Computed values

Compound & Symmetry & Case & Method & Lattice parameter along the a axis [Å] & Lattice parameter b [Å] & Unit-cell parameter c [Å] & Mass density [g cm⁻³] & Average nearest-neighbour interatomic distance [Å] & Shortest center-to-vertex distance in the U coordination polyhedron [Å] & expt. \\
\hline
CsCuSe$_{3}$U & Cmcm & +1% equibiaxial strain in (100) & DFT-PBEsol & 4.024 & 15.97 & 10.60 & 6.547 & 2.683 & 2.802 & CsCuSe3U (Cmcm): a = 4.144 Å (153 K, on the paper's own axes) \\